According to r²SCAN, YGe3 in Cmcm (+2% biaxial strain in the (100) plane) has a unit-cell edge length a of 3.961 angstrom, a unit-cell parameter b of 21.50 angstrom, a c of 3.982 angstrom, a crystal density of 6.009 g cm⁻³, a nearest-neighbor distance averaged over all atoms of 2.630 angstrom and a shortest bond length from Y to its first coordination sphere of 2.995 angstrom.

At the HSE level, Ca2TiSnPN3 in Pm (+2.4% biaxial strain in the (001) plane) shows a unit-cell edge length a of 6.309 angstrom, a unit-cell parameter b of 3.368 angstrom, a c of 6.150 angstrom, a crystal density of 4.263 g cm⁻³, a nearest-neighbor distance averaged over all atoms of 2.156 angstrom and a shortest bond length from Ca to its first coordination sphere of 2.396 angstrom.

According to r²SCAN, Ni$_{2}$GeSi in Pmc2$_{1}$, No. 26 ([100] axis strained uniaxially by +0.8%) has a unit-cell edge length a of 3.405 angstrom, a unit-cell parameter b of 5.683 angstrom, a c of 5.215 angstrom, a crystal density of 7.178 g cm⁻³, a nearest-neighbor distance averaged over all atoms of 2.292 angstrom and a shortest bond length from Ni to its first coordination sphere of 2.268 angstrom.

According to HSE06+D3, C$_{16}$H$_{2}$Br$_{2}$F$_{10}$N$_{4}$ in P-1, No. 2 (external pressure of 2 GPa) has a unit-cell edge length a of 4.731 angstrom, a unit-cell parameter b of 8.450 angstrom, a c of 9.869 angstrom, a crystal density of 2.605 g cm⁻³, a nearest-neighbor distance averaged over all atoms of 1.339 angstrom and a shortest bond length from C to its first coordination sphere of 1.078 angstrom. Experiment gives C16H2Br2F10N4 (P-1) a = 4.959, b = 8.559, c = 10.259 Å (single crystal, 100 K, single-crystal X-ray diffraction, on the paper's own axes).

At the r²SCAN level, YRu$_{2}$Cd$_{3}$ in P6/mmm, No. 191 (external pressure of 15 GPa) shows a unit-cell edge length a of 5.254 angstrom, a c of 4.503 angstrom, a crystal density of 9.691 g cm⁻³, a nearest-neighbor distance averaged over all atoms of 2.724 angstrom, a shortest bond length from Y to its first coordination sphere of 3.033 angstrom and a longest Y–neighbour distance in the first coordination sphere of 3.033 angstrom.

At the GGA-PBEsol level, CoPd$_{2}$Ni$_{6}$ in C2/m, No. 12 shows a unit-cell edge length a of 10.72 angstrom, a unit-cell parameter b of 3.557 angstrom, a c of 5.681 angstrom, a crystal density of 10.09 g cm⁻³, a nearest-neighbor distance averaged over all atoms of 2.461 angstrom and a conventional-cell β of 108.4 deg.

According to r²SCAN, PbO$_{2}$ in Pnma, No. 62 has a unit-cell edge length a of 8.099 angstrom, a unit-cell parameter b of 3.522 angstrom, a c of 5.643 angstrom, a crystal density of 9.871 g cm⁻³ and a nearest-neighbor distance averaged over all atoms of 2.216 angstrom. As measured, PbO2 (plattnerite (tetragonal), P42/mnm) has a density of 9.4 g/cm³.

At the HSE level, Ag$_{3}$AsS$_{4}$ in Pmn2$_{1}$, No. 31 (external pressure of 1 GPa) shows a unit-cell edge length a of 7.834 angstrom, a unit-cell parameter b of 6.956 angstrom, a c of 6.616 angstrom, a crystal density of 4.853 g cm⁻³, a nearest-neighbor distance averaged over all atoms of 2.308 angstrom and a shortest bond length from As to its first coordination sphere of 2.168 angstrom. When Ag3AsS4 (Pmn21) is measured, a = 7.801, b = 6.973, c = 6.567 Å (diffraction, on the paper's own axes).

At the HSE level, K$_{2}$NaBi in P6$_{3}$/mmc, No. 194 shows a unit-cell edge length a of 5.727 angstrom, a c of 11.22 angstrom, a crystal density of 3.231 g cm⁻³ and a nearest-neighbor distance averaged over all atoms of 3.496 angstrom.

At the HSE06+D3 level, Ga$_{4}$Al$_{4}$Se$_{7}$S in P3m1, No. 156 (+3% (0001) biaxial strain) shows a unit-cell edge length a of 3.837 angstrom, a c of 32.38 angstrom, a crystal density of 3.907 g cm⁻³, a nearest-neighbor distance averaged over all atoms of 2.465 angstrom, a shortest bond length from Ga to its first coordination sphere of 2.406 angstrom and a longest Ga–neighbour distance in the first coordination sphere of 2.496 angstrom.

At the r²SCAN level, Hf$_{5}$RhRu$_{4}$ in P4/mmm, No. 123 shows a unit-cell edge length a of 3.237 angstrom, a c of 16.05 angstrom, a crystal density of 13.82 g cm⁻³, a nearest-neighbor distance averaged over all atoms of 2.788 angstrom, a shortest bond length from Rh to its first coordination sphere of 2.800 angstrom and a longest Rh–neighbour distance in the first coordination sphere of 2.800 angstrom.

According to r²SCAN, Sc$_{4}$SeS$_{3}$ in Cmmm, No. 65 has a unit-cell edge length a of 7.492 angstrom, a unit-cell parameter b of 10.57 angstrom, a c of 3.728 angstrom, a crystal density of 3.992 g cm⁻³ and a nearest-neighbor distance averaged over all atoms of 2.584 angstrom.

At the r²SCAN level, Ti$_{2}$GaC MAX phase in P6$_{3}$/mmc, No. 194 (-1.5% (11-20) biaxial strain) shows a unit-cell edge length a of 3.042 angstrom, a c of 13.16 angstrom, a crystal density of 5.527 g cm⁻³, a nearest-neighbor distance averaged over all atoms of 2.261 angstrom, a shortest bond length from C to its first coordination sphere of 2.088 angstrom and a longest C–neighbour distance in the first coordination sphere of 2.109 angstrom. In experiments on unstrained Ti2GaC (MAX phase, P63/mmc), a = 3.07, c = 13.52 Å.

According to r²SCAN, Pd$_{2}$B in Pnnm, No. 58 has a unit-cell edge length a of 4.718 angstrom, a unit-cell parameter b of 5.134 angstrom, a c of 3.154 angstrom, a crystal density of 9.721 g cm⁻³, a nearest-neighbor distance averaged over all atoms of 2.112 angstrom and a shortest bond length from Pd to its first coordination sphere of 2.112 angstrom. In the lab, Pd2B (Pnnm) shows a = 4.692, b = 5.127, c = 3.11 Å (diffraction, on the paper's own axes) and a density of 9.93 g/cm³ (orthorhombic, theoretical density).

At the GGA-PBEsol level, Hf$_{2}$Pt$_{2}$Co$_{2}$ZnGa in P-4m2, No. 115 (external pressure of 3 GPa) shows a unit-cell edge length a of 4.390 angstrom, a c of 6.078 angstrom, a crystal density of 14.18 g cm⁻³, a nearest-neighbor distance averaged over all atoms of 2.667 angstrom, a shortest bond length from Hf to its first coordination sphere of 2.666 angstrom and a longest Hf–neighbour distance in the first coordination sphere of 2.673 angstrom.

At the r²SCAN level, Rh8Cu in I4/mmm shows a unit-cell edge length a of 8.037 angstrom, a c of 3.795 angstrom, a crystal density of 12.01 g cm⁻³, a nearest-neighbor distance averaged over all atoms of 2.668 angstrom, a shortest bond length from Rh to its first coordination sphere of 2.663 angstrom and a longest Rh–neighbour distance in the first coordination sphere of 2.697 angstrom.

At the r2SCAN+rVV10 level, GeBiS in C2/m, No. 12 shows a unit-cell edge length a of 14.73 angstrom, a unit-cell parameter b of 3.343 angstrom, a c of 7.131 angstrom, a crystal density of 6.456 g cm⁻³, a nearest-neighbor distance averaged over all atoms of 2.425 angstrom and a conventional-cell β of 113.2 deg.

According to r²SCAN, KLiZnO$_{2}$ in C2/m, No. 12 ([001] axis strained uniaxially by +3.6%) has a unit-cell edge length a of 10.78 angstrom, a unit-cell parameter b of 3.316 angstrom, a c of 8.501 angstrom, a crystal density of 3.658 g cm⁻³, a nearest-neighbor distance averaged over all atoms of 2.129 angstrom and a shortest bond length from O to its first coordination sphere of 1.930 angstrom.

According to HSE06+D3, PdN$_{2}$F$_{14}$ in I4/m, No. 87 has a unit-cell edge length a of 6.907 angstrom, a c of 9.297 angstrom, a crystal density of 2.998 g cm⁻³, a nearest-neighbor distance averaged over all atoms of 1.557 angstrom, a shortest bond length from Pd to its first coordination sphere of 1.907 angstrom and a longest Pd–neighbour distance in the first coordination sphere of 1.912 angstrom.

According to GGA-PBEsol, TiMn2 in Fd-3m (spins parallel) has a unit-cell edge length a of 6.644 angstrom, a crystal density of 7.147 g cm⁻³ and a nearest-neighbor distance averaged over all atoms of 2.484 angstrom.

At the HSE06+D3 level, C4H5N3O2 in P1 (-1.5% uniaxial strain along [100]) shows a unit-cell edge length a of 3.953 angstrom, a unit-cell parameter b of 5.691 angstrom, a c of 6.150 angstrom, a crystal density of 1.578 g cm⁻³, a nearest-neighbor distance averaged over all atoms of 1.169 angstrom and a shortest bond length from N to its first coordination sphere of 1.227 angstrom. Measurements on C4H5N3O2 (P1) find a = 3.898, b = 5.723, c = 6.267 Å (single crystal, 104.8 K, single-crystal X-ray diffraction, on the paper's own axes).

At the r²SCAN level, Y3LuS4Te2 in P1 (Cm order) shows a unit-cell edge length a of 6.767 angstrom, a unit-cell parameter b of 6.766 angstrom, a c of 7.505 angstrom, a crystal density of 4.603 g cm⁻³ and a nearest-neighbor distance averaged over all atoms of 2.762 angstrom.

At the r²SCAN level, Ca2MgWO6 in P21/c shows a unit-cell edge length a of 5.414 angstrom, a unit-cell parameter b of 5.562 angstrom, a c of 9.412 angstrom, a crystal density of 5.495 g cm⁻³, a nearest-neighbor distance averaged over all atoms of 2.022 angstrom and a conventional-cell β of 125.0 deg. In the lab, it shows a = 5.426, b = 5.551 Å (Rietveld refinement of powder XRD, on the paper's own axes).

At the r²SCAN level, Ta$_{3}$O$_{8}$ in Pmma, No. 51 ([010] axis strained uniaxially by +1.5%) shows a unit-cell edge length a of 16.83 angstrom, a unit-cell parameter b of 3.942 angstrom, a c of 9.019 angstrom, a crystal density of 7.449 g cm⁻³, a nearest-neighbor distance averaged over all atoms of 1.957 angstrom and a shortest bond length from O to its first coordination sphere of 1.892 angstrom. Experimentally, Ta3O8 (Pmma) has a = 16.702, b = 3.84, c = 8.929 Å (diffraction, on the paper's own axes).

At the GGA-PBEsol level, Fe3Co4 in I4/mmm shows a unit-cell edge length a of 2.794 angstrom, a c of 19.53 angstrom, a crystal density of 8.788 g cm⁻³ and a nearest-neighbor distance averaged over all atoms of 2.399 angstrom.

According to HSE, Pb4MnSe2Te3 in I4mm (-1.2% biaxial strain in the (001) plane) (remark: not the ground state) has a unit-cell edge length a of 4.398 angstrom, a c of 31.38 angstrom, a crystal density of 7.794 g cm⁻³, a nearest-neighbor distance averaged over all atoms of 2.980 angstrom, a shortest bond length from Mn to its first coordination sphere of 2.657 angstrom and a longest Mn–neighbour distance in the first coordination sphere of 3.119 angstrom.

According to r2SCAN+D3(BJ), C$_{5}$H$_{13}$O$_{3}$P in P2$_{1}$/c, No. 14 (external pressure of 1 GPa) has a unit-cell edge length a of 6.710 angstrom, a unit-cell parameter b of 10.12 angstrom, a c of 11.19 angstrom, a crystal density of 1.400 g cm⁻³, a nearest-neighbor distance averaged over all atoms of 1.135 angstrom and a shortest bond length from H to its first coordination sphere of 1.015 angstrom. In experiments on C5H13O3P (P21/c), a = 6.862 Å (single crystal, 100 K, single-crystal diffraction, on the paper's own axes).

According to r²SCAN, Y$_{4}$CdAuZn$_{2}$ in Pmm2, No. 25 has a unit-cell edge length a of 3.625 angstrom, a unit-cell parameter b of 5.103 angstrom, a c of 10.18 angstrom, a crystal density of 7.017 g cm⁻³, a nearest-neighbor distance averaged over all atoms of 3.084 angstrom and a shortest bond length from Au to its first coordination sphere of 3.103 angstrom.

At the r²SCAN level, D023 MnPd3 in I4/mmm (-1.5% biaxial strain in the (001) plane) shows a unit-cell edge length a of 3.859 angstrom, a c of 15.94 angstrom, a crystal density of 10.47 g cm⁻³, a nearest-neighbor distance averaged over all atoms of 2.728 angstrom, a shortest bond length from Mn to its first coordination sphere of 2.729 angstrom and a longest Mn–neighbour distance in the first coordination sphere of 2.789 angstrom. As measured, unstrained MnPd3 (long-period Cu3Au-type superlattice, I4/mmm) has a = 3.87 Å (powder, neutron diffraction).

According to r²SCAN, LaMn$_{2}$SiN in Cmcm, No. 63 ([100] axis strained uniaxially by +0.75%) has a unit-cell edge length a of 3.903 angstrom, a unit-cell parameter b of 11.38 angstrom, a c of 7.250 angstrom, a crystal density of 5.998 g cm⁻³, a nearest-neighbor distance averaged over all atoms of 2.198 angstrom and a shortest bond length from N to its first coordination sphere of 1.923 angstrom.

At the HSE06+D3 level, ZrMo2O8 in P-3m1 (+1% uniaxial strain along [1-100]) shows a unit-cell edge length a of 5.905 angstrom, a c of 6.032 angstrom, a crystal density of 3.774 g cm⁻³, a nearest-neighbor distance averaged over all atoms of 1.772 angstrom, a shortest bond length from Zr to its first coordination sphere of 2.075 angstrom and a longest Zr–neighbour distance in the first coordination sphere of 2.079 angstrom. When unstrained ZrMo2O8 (monoclinic, C2/c) is measured, the density is 4.771 g/cm³ (powder, X-ray density, X-ray diffraction).

At the HSE06+D3 level, Xe in P6$_{3}$/mmc, No. 194 shows a unit-cell edge length a of 4.674 angstrom, a c of 7.634 angstrom, a crystal density of 3.019 g cm⁻³, a nearest-neighbor distance averaged over all atoms of 4.674 angstrom, a shortest bond length from Xe to its first coordination sphere of 4.674 angstrom and a longest Xe–neighbour distance in the first coordination sphere of 4.675 angstrom. As measured, Xe (P63/mmc) has a = 4.34 Å (film, 26 K). As measured, Xe (solid, Fm-3m) has a density of 3.77 g/cm³ (solidified gas).